## Mg2Cd3SeTe4 in Cm
PET-MAD-S 1.6 (machine-learned potential) results
volume: 33.2 Å³ per atom

## HfV2SiC4 in No. 156, P = 16 GPa
r2SCAN results
density of states within about 0.2 eV of the Fermi level: 0.565 states/eV per atom

## Ba7Al3O2 in No. 65
r2SCAN results
volume: 32.6 Å³ per atom

## Mo2Fe3Al in No. 123
PET-OMat-S (machine-learned potential) results
shear modulus (Hill average): 72.56 GPa
Young's modulus (Hill average): 191.3 GPa
elastic constant C11: 212.5 GPa
elastic constant C12: 151.9 GPa
elastic constant C13: 151.7 GPa
elastic constant C33: 251.5 GPa

## Pd3Te8 in R-3, +2.4% uniaxial strain along [0001]
r2SCAN results
density of states within about 0.4 eV of the Fermi level: 0.514 states/eV per atom
energy relative to the unstrained cell: 3.678 meV/atom
uniaxial stress, positive in tension: 1.836 GPa

## BaPbTa2O6 in No. 123, under biaxial strain of -2% in the (001) plane
v2-sregTM results
density of states within about 0.2 eV of the Fermi level: 0.324 states/eV per atom

## Pd2AuSn in No. 123
PBEsol results
energy of formation: -0.38 eV per atom

## barium orthovanadate in No. 166, ε_[1-100] = +1%, uniaxial
rMGGAC results
remark: doubtful: the differences between the cells may be largely numerical noise or rounding
median energy of the optical transitions: 8.050 eV

## C14H9I in No. 62, P = 3 GPa
DD-RSH-CAM results
calculated smallest direct gap: 3.825 eV

## Mg4Pd3Au in No. 166
PBEsol results
volume: 16.0 Å³ per atom

## UCu2P2 in No. 164, under biaxial strain of +0.75% in the (10-10) plane
HSE06 results
calculated band gap: 0.00 eV

## C14H4S12 in P-1, at 2 GPa
r2SCAN+D3(BJ) results
volume: 13.6 Å³ per atom
expt.: C14H4S12 (P-1) at ambient pressure: volume = 15.67 Å³/atom (292 K, diffraction)